{"formula": "half-Heusler MgCuSb", "sg": "F-43m", "case": "under biaxial strain of -1.5% in the (001) plane", "xc": "WC", "mean density of states in a window of roughly ±0.2 eV centred on EF [states/eV per atom]": 0.138}
{"formula": "Al6PAs5", "sg": "P3m1", "xc": "LDA", "average volume per atom [Å³/atom]": 22.0}
{"formula": "ZrSSe", "sg": "P2/m", "case": "lattice fixed to that of SnSSe", "xc": "PBE+D3(BJ)", "calculated VBM–CBM gap [eV]": 0.34, "measured": "unstrained ZrSSe (alloy, P-3m1): band gap = 1.32 eV (optical absorption)"}
{"formula": "MgCdTe2", "sg": "P3m1", "case": "+3% uniaxial strain along [11-20], other dimensions held", "xc": "LDA", "uniaxial stress σ (positive in tension) [GPa]": 1.739}